Simulation summary

1. polar o-phase Hf0.5Zr0.5O2 (Pca2_1) doped with Ca on 3.12% of cation sites, with 1.56% of the O sites vacant for charge compensation and a further 1.56% vacant uncompensated, stress-free, one quasi-random Zr16Hf15CaO62 cell: r2SCAN+rVV10 (remark: not checked against measurements) unit-cell parameter a 5.235 Å, unit-cell parameter b 5.049 Å, unit-cell parameter c 5.082 Å
2. Lu6MoSb2 (space group P-62m): r2SCAN meta-GGA (remark: without dispersion, so weakly bound layers or chains may lie too far apart) a-axis lattice constant 7.928 Å, c-axis length 4.276 Å; vs experimental value: a = 7.935, c = 4.263 Å (diffraction)
3. wurtzite Al0.67Sc0.33N co-doped with Zn on 2.08% of cation sites and O on 2.08% of anion sites, stress-free, one quasi-random Al31Sc16ZnN47O cell: r2SCAN+rVV10 (remark: not checked against measurements) unit-cell parameter a 3.267 Å, unit-cell parameter c 4.979 Å
4. h-BN-like AlN with 8.33% La substitution on the cation sublattice, layers constrained to be planar, clamped to the wurtzite phase's (0001) plane at -1% biaxial strain, one quasi-random Al44La4N48 cell: DFT-LDA (remark: not checked against measurements) unit-cell parameter a 3.130 Å, unit-cell parameter c 4.794 Å
5. wurtzite Al0.75Sc0.25N co-doped with Zn on 8.33% of cation sites and O on 8.33% of anion sites, stress-free, one quasi-random Al32Sc12Zn4N44O4 cell: r2SCAN meta-GGA (remark: not checked against measurements) unit-cell parameter a 3.231 Å, unit-cell parameter c 5.031 Å
6. polar orthorhombic (Pca21) ZrO2, (011) film at -1% biaxial strain: r2SCAN meta-GGA (remark: not checked against measurements) unit-cell parameter a 5.233 Å, unit-cell parameter b 5.073 Å, unit-cell parameter c 5.090 Å
7. wurtzite GaN with 25% Sc on the cation sublattice, (0001) film at -2% biaxial strain, one quasi-random Ga36Sc12N48 cell: r2SCAN+rVV10 (remark: not checked against measurements) unit-cell parameter a 3.202 Å, unit-cell parameter c 5.283 Å
8. wurtzite GaN with 16.7% Y on the cation sublattice, (0001) film at -1% biaxial strain, one quasi-random Ga40Y8N48 cell: r2SCAN meta-GGA (remark: not checked against measurements) unit-cell parameter a 3.259 Å, unit-cell parameter c 5.300 Å
9. Be-doped rock-salt MgO (4 Be replacing Mg in 16 formula units), one quasi-random cell, (001) film at -2% biaxial strain, space group P1, pseudocubic axes a ≤ b: DFT (PBEsol) (remark: not checked against measurements) cell parameter a 4.080 Å, b lattice parameter 4.085 Å, c-axis length 4.259 Å, V_cell/Z 17.73 Å³, maximum lattice angle deviation from 90° 1.4 degrees
10. wurtzite AlN with Mg on 25% of the cation sites and Ge on 25% of the cation sites, stress-free, one quasi-random Al24Mg12Ge12N48 cell: HSE06 hybrid DFT (remark: not checked against measurements) unit-cell parameter a 3.172 Å, unit-cell parameter c 5.074 Å
11. Lu-doped rocksalt GaN with 50% of the cation sites substituted, stress-free, one quasi-random Ga24Lu24N48 cell: DFT-LDA (remark: not checked against measurements) unit-cell parameter a 4.481 Å
12. GaN:Mg,Nb (33.3 and 16.7 cat%, respectively), layered hexagonal structure with the layers fixed flat, stress-free, one quasi-random Ga24Mg16Nb8N48 cell: DFT-LDA (remark: not checked against measurements) unit-cell parameter a 3.441 Å, unit-cell parameter c 4.402 Å
13. Hf0.5Zr0.5O2 (Pca2₁) doped with Ce at 12.5% of the cation sublattice, (001) film at -2% biaxial strain, one quasi-random Hf14Zr14Ce4O64 cell: r2SCAN meta-GGA (remark: not checked against measurements) unit-cell parameter a 5.199 Å, unit-cell parameter b 5.003 Å, unit-cell parameter c 5.209 Å
14. ZnO:Li,B (16.7 and 16.7 cat%, respectively), layered hexagonal structure with the layers fixed flat, stress-free, one quasi-random Zn32Li8B8O48 cell: DFT-LDA (remark: not checked against measurements) unit-cell parameter a 3.245 Å, unit-cell parameter c 4.423 Å
15. NbNiP (space group Pnma), axes b < a < c: r2SCAN meta-GGA a-axis lattice constant 6.115 Å, b-axis lattice constant 3.577 Å, c-axis length 7.056 Å
16. ScRh3 (space group Pm-3m): r2SCAN meta-GGA a-axis lattice constant 3.8966 Å; vs experimental value: a = 3.903 Å (polycrystal)